| Formula | Space group | System | Theory | Remark | top zone-centre optical mode [cm^-1] | experiment |
|---|---|---|---|---|---|---|
| rhombohedral Na2TeCl3Br3 | R3m | - | DFT-PBEsol | without LO-TO splitting | 259 | - |
| cubic TiCaO3 | - | - | SevenNet-l3i5 (machine-learned potential) | without LO-TO splitting | 554 | - |
| wurtzite GaAs | P63mc | +2.4% uniaxial strain along [11-20] | PET-OMAD-S (machine-learned potential) | without LO-TO splitting | 252 | GaAs (P63mc): highest zone-centre phonon 267 cm⁻¹ (nanostructure, Raman scattering at room temperature) |
| trigonal mercury zinc selenide HgZnSe2 | P3m1 | on the lattice of HgZnS2 | SevenNet-0 (machine-learned potential) | without LO-TO splitting | 234 | - |
| TiTaW2 | Cmm2 | - | EAM (force field) | without LO-TO splitting | 254 | - |
| orthorhombic Si3Ge5 | Pmm2 | -0.75% biaxial strain in the (100) plane | Tersoff (force field) | without LO-TO splitting | 507 | - |
| hexagonal Au-Ag-Bi compound AuAg2Bi | P-6m2 | - | MACE-MPA-0 (machine-learned potential) | without LO-TO splitting | 135 | - |
| β-AlCo | - | - | DFT-PBEsol | without LO-TO splitting | 342 | - |
| SnSiO4 | Cmmm | - | MACE-MPA-0 (machine-learned potential) | without LO-TO splitting | 816 | - |
| trigonal Cd2SSe | P3m1 | +1% uniaxial strain along [0001] | DFT (LDA) | without LO-TO splitting | 272 | - |
| MnNiB2P2 | Pm | - | PET-OMat-S (machine-learned potential) | without LO-TO splitting | 697 | - |
| Sn2STe | - | 2D form, +1% biaxial strain in its plane | PET-OMat-S (machine-learned potential) | without LO-TO splitting | 267 | - |
| cubic lead niobium oxide PbNbO3 | Pm-3m | - | MACE-MPA-0 (machine-learned potential) | without LO-TO splitting | 409 | - |
| monoclinic copper indium scandium oxide Cu2InScO4 | C2/m | - | MACE-MPA-0 (machine-learned potential) | without LO-TO splitting | 635 | - |
| B1 PbS | - | - | DFT-PBEsol | without LO-TO splitting | 77 | highest zone-centre phonon 65 cm⁻¹ (at 300 K) |
| PbSi2N4 | P21/m | - | PET-OMat-S (machine-learned potential) | without LO-TO splitting | 981 | - |
| hafnium selenide HfSe2 | - | 2D form | DFT-PBE | without LO-TO splitting | 222 | - |
| rhombohedral copper bismuth oxide CuBiO3 | R-3c | - | SevenNet-l3i5 (machine-learned potential) | without LO-TO splitting | 497 | - |
| B1 InN | - | - | revPBE | without LO-TO splitting | 245 | InN (F-43m): highest zone-centre phonon 457 cm⁻¹ (film, Raman scattering) |
| beta-GaSe | P63/mmc | at 1.5 GPa | DFT (LDA) | without LO-TO splitting | 324 | GaSe (hexagonal layered (beta), P63/mmc) at ambient pressure: highest zone-centre phonon 306.4 cm⁻¹ (single crystal, Raman scattering) |
| tetragonal LiCs2SbBr6 | P4/mmm | - | PET-OMat-S (machine-learned potential) | without LO-TO splitting | 191 | - |
| LiRh | P-6m2 | -3% biaxial strain in the (0001) plane | DFT (LDA) | without LO-TO splitting | 475 | - |
| tetragonal Ru-Pd-Zn-Pb compound RuPdZnPb | P4mm | -1.6% biaxial strain in the (001) plane | DFT-PBEsol | without LO-TO splitting | 191 | - |
| hexagonal HfSiC2 | P63mc | - | PET-MAD-S 1.6 (machine-learned potential) | without LO-TO splitting | 872 | - |
| orthorhombic W2GeSiO8 | Cmm2 | - | SevenNet-l3i5 (machine-learned potential) | without LO-TO splitting | 766 | - |
| trigonal SnTiS3Se | P3m1 | - | PET-OMat-S+D3(BJ) (machine-learned potential) | without LO-TO splitting | 348 | - |
| trigonal Pt-Cu-Al compound PtCuAl2 | P-3m1 | - | DFT-PBE | without LO-TO splitting | 262 | - |
| Ga2SeS | - | sheet | AM05 | without LO-TO splitting | 339 | - |
| molybdenum sulfide MoS2 | - | 2D form, -2% uniaxial strain along a shortest lattice vector | PET-OMAD-S (machine-learned potential) | without LO-TO splitting | 465 | - |
| K5Cl4I | R-3m | at 4 GPa | DFT-PBEsol | without LO-TO splitting | 228 | - |
| BiInPBr | - | 2D form | MS2 | without LO-TO splitting | 245 | - |
| indium arsenide InAs | - | +2% uniaxial strain along [111] | DFT-PBEsol | without LO-TO splitting | 207 | unstrained InAs (F-43m): highest zone-centre phonon 221.8 cm⁻¹ (polycrystal, 295 K, micro-Raman) |